{"formula": "TlSe-type In0.5Ga0.5Se", "xc": "LDA", "formation energy [eV atom⁻¹]": -0.5}
{"formula": "WC-type tantalum mononitride", "xc": "r2SCAN", "volume per atom [Å³ per atom]": 11, "observed": "volume = 10.78 Å³/atom (diffraction)"}
{"formula": "IrPt8 (110) surface", "sg": "I4/mmm", "case": "5.9 Å thin film", "xc": "HSE06", "N(E) within ~0.2 eV of E_F [states/eV per atom]": 0.840}
{"formula": "TaVFe", "sg": "P4/nbm", "xc": "r²SCAN+rVV10", "N(E) within ~0.4 eV of E_F [states/eV per atom]": 1.228}